Calculations on CsFeI3 (C2/c) with r²SCAN+U+rVV10 yield a 11 component of the elastic stiffness tensor in Voigt notation of 31.3 GPa, a 12 component of the elastic stiffness tensor in Voigt notation of 10.3 GPa, a 13 component of the elastic stiffness tensor in Voigt notation of 6.7 GPa, a 22 component of the elastic stiffness tensor in Voigt notation of 30.5 GPa, a 23 component of the elastic stiffness tensor in Voigt notation of 6.6 GPa and a 33 component of the elastic stiffness tensor in Voigt notation of 35.1 GPa.

With DFT-HSE06, we obtain for rhombohedral Na2CaVCl6 (No. 146) a largest unsigned sphere-projected magnetic moment among vanadium sites of 2.54 μ_B.

With r²SCAN+rVV10, we obtain for CsCl-type YSb (Pm-3m) an average atomic basin volume of yttrium from Bader analysis of 17.4 Å³ and an average atomic basin volume of antimony from Bader analysis of 36.8 Å³.

With DFT-r2SCAN, we obtain for Nb3Fe8Ga (P3m1) a volume per atom of 13 Å^3/atom.

With DFT-r2SCAN, we obtain for Sr2IrPd3Sb4 (P-4m2) a DOS(EF) (with SOC) of 0.54 per eV per atom.

Calculations on monoclinic LiTl3Ce2S6 (No. 12) with r²SCAN+rVV10 shifted to the HSE06 gap yield a n∞ of 2.81, an ε_inf of 7.87, a refractive index at 589 nm of 3.42, a birefringence Δn at long wavelengths of 0.059, a double refraction for 589 nm light of 0.043 and a direct-transition absorption onset at α = 1 × 10⁴ cm⁻¹ of 1.86 eV.

With DFT-r2SCAN, we obtain for CaB8O11(OH)4 (P21) a Pugh's ductility index (B/G) of 1.25, a longitudinal elastic wave velocity (vl) of 5.87 km s⁻¹, a vt of 3.65 km s⁻¹, a Debye sound velocity vD of 4.03 km s⁻¹, a Debye temperature TD of 551 K and a κ_min of 1.6 W m-1 K-1.

Calculations on YS2Cl2 (P-1) with r²SCAN+rVV10 yield a hull distance of 70 meV atom⁻¹, an atomization energy per atom of 4.40 eV/atom and a ρ of 2.63 g/cm^3.

Calculations on tetragonal NaPuWO4(SO4) (No. 82) with DFT-r2SCAN yield a net spin moment of 0.4 μ_B/atom.

With DFT-r2SCAN, we obtain for orthorhombic Sc2Zn3Sn (No. 69) a volume per atom of 19 Å^3/atom.

With DFT-r2SCAN, we obtain for orthorhombic FrScO2 (No. 33) an electron effective mass me* along the a direction of 0.32 m0, an electron effective mass along the b axis of 0.35 m0 and a c-axis electron effective mass of 0.35 m0.

Calculations on monoclinic BaSr3Zr4O12 (No. 6) with DFT-r2SCAN yield a conduction-band density-of-states effective mass of 0.92 m0, an effective density of states at the conduction band edge at 300 K of 2.2e+19 cm^-3, an energy separation between the two lowest conduction bands of 0.02 eV, an effective hole mass of 3.8 m0, a valence band DOS mass of 7.6 m0 and an effective valence band density of states (300 K) of 5.2e+20 cm^-3.

Calculations on CaTi4O9 (P4/n) with DFT-r2SCAN yield a bulk modulus K of 41 GPa.

With GW (G0W0 from HSE06), we obtain for monoclinic Cu2HgSnTeSe3 (No. 8) a quasiparticle weight at the valence band maximum of 0.70 and a Z factor at the conduction band edge of 0.74.

Calculations on monoclinic HfSnSe4 (No. 12) with r²SCAN+rVV10 yield a free-carrier plasma frequency of 0.73 eV, a r.m.s. Fermi speed of 2.09 ×10⁵ m/s, a product of electrical resistivity ρ and carrier mean free path λ of 210 ×10⁻¹⁶ Ω m², a lowest Drude plasma frequency of 0.55 eV, a maximum plasma energy ħω_p of 0.84 eV and a resistivity scaling figure of merit ρλ for the best axis of 181 ×10⁻¹⁶ Ω m².

Calculations on monoclinic Ba2SiPo2S2 (No. 11) with r²SCAN+rVV10 yield a calculated band gap of 1.2 eV.

Calculations on monoclinic Y6C2NSe3 (No. 12) with DFT-r2SCAN yield an electronic density of states at the Fermi level N(EF) of 0.19 per eV per atom.

With DFT-r2SCAN, we obtain for monoclinic MnPt5 (No. 12) an electronic density of states at the Fermi level N(EF) of 1.07 per eV per atom.

With DFT-r2SCAN, we obtain for orthorhombic Hf3IrC (No. 63) a color coordinate L* of 76, an a* of 1, a CIE b* of 4 and a chroma C* of 5.

With DFT-r2SCAN, we obtain for MgIrCuSn (F-43m) a calculated band gap of 0.0 eV.

Calculations on rhombohedral RbK2Rh3F12 (No. 166) with DFT-HSE06 yield a calculated Eg^dir of 3.34 eV, a calculated Eg^SOC of 3.17 eV and a calculated lowest direct bandgap including spin-orbit interaction of 3.18 eV.

With DFT-r2SCAN, we obtain for TlAg2(CO3)2 (P-1) a calculated band gap of 0.3 eV.

Calculations on RbK2BiCl6 (R3) with r²SCAN+rVV10 yield a ΔHf of -1.9 eV/atom.

Calculations on tetragonal VCoNiZn (No. 99) with DFT-r2SCAN yield a 3d-projected electron count per V site in the occupied bands of 4.0, an occupied V 3d band center relative to the Fermi level of -2.24 eV, a 3d-projected electron count per Co site in the occupied bands of 7.9, an occupied Co 3d band center relative to the Fermi level of -2.34 eV, a 3d-projected electron count per Ni site in the occupied bands of 8.9 and an occupied Ni 3d band center relative to the Fermi level of -2.33 eV.

Calculations on trigonal CaAl2Si2 (No. 164) with DFT-r2SCAN yield a volume-normalized absorption cross section of a small nanosphere in water (400–700 nm) of 5.0 μm²/μm³ and a volume-normalized absorption cross section of a small nanosphere in water (700–1350 nm) of 0.90 μm²/μm³.

With DFT-r2SCAN, we obtain for tetragonal CaNi4Ge6 (No. 121) a Ca 3d partial density of states at the Fermi level per eV per Ca atom of 0.23, a Ni 3d partial density of states at the Fermi level per eV per Ni atom of 0.50, a Ge 4s partial density of states at the Fermi level per eV per Ge atom of 0.098 and a Ge 4p partial density of states at the Fermi level per eV per Ge atom of 0.30.

Calculations on tetragonal Mn2Pd9Sn (No. 123) with DFT-r2SCAN yield a shear modulus G of 53.5 GPa, an E-modulus of 145 GPa, a Poisson's ratio of 0.35, a ρ of 10.8 g/cm^3, a bulk modulus (K) of 163 GPa and an A^U of 1.2.

With DFT-HSE06, we obtain for trigonal CoMnIO6 (No. 163) a calculated band gap of 3.4 eV.

With DFT-r2SCAN, we obtain for monoclinic Tl2SrF8 (No. 12) an average atomic basin volume of thallium from Bader analysis of 13.6 Å³, an average atomic basin volume of strontium from Bader analysis of 16.3 Å³ and an average atomic basin volume of fluorine from Bader analysis of 12.4 Å³.

With DFT-r2SCAN, we obtain for La2PtSi2 (C2/m) a volume-normalized absorption cross section of a small nanosphere in water (400–700 nm) of 16 μm²/μm³ and a volume-normalized absorption cross section of a small nanosphere in water (700–1350 nm) of 6.1 μm²/μm³.

With DFT-r2SCAN, we obtain for Y2Si3 (Cmcm) a spectral width of the hyperbolic regime of 0.00 eV and a mean imaginary dielectric constant ε₂ due to interband transitions at wavelengths of 800 to 2500 nm of 43.

Calculations on monoclinic In(NO3)3·5H2O (No. 15) with r²SCAN+rVV10 yield a volume per atom of 9 Å^3/atom. Measurements on InH10N3O14 (P21/c) find a volume of 9.53 Å³/atom (100 K, diffraction).